GGA-PBE run on C40 chromium disilicide finished: calculated least direct gap = 0.53 eV; vs experimental value: smallest direct gap 0.67 eV (optical absorption)
revPBE run on copper metaborate CuB2O4 finished: calculated least direct gap = 0.83 eV; vs experimental value: optical gap 3.8 eV (onset of charge-transfer absorption; weaker crystal-field absorption at 1.35-2.5 eV)
HSE06 hybrid DFT run on ThOSe (thorium oxide selenide) (P4/nmm, No. 129), at the r²SCAN equilibrium geometry finished: calculated least direct gap = 1.61 eV; vs experimental value: band gap 1.65 eV (single crystal, single-crystal optical absorption)
DD-r²SCANH with spin-orbit coupling run on Ba5(BO3)3F (Pnma, No. 62), at the r²SCAN equilibrium geometry finished: calculated least direct gap = 7.37 eV; vs experimental value: optical gap 5.3 eV (orthorhombic, Sr5(BO3)3F type, single crystal, 300 K, optical absorption)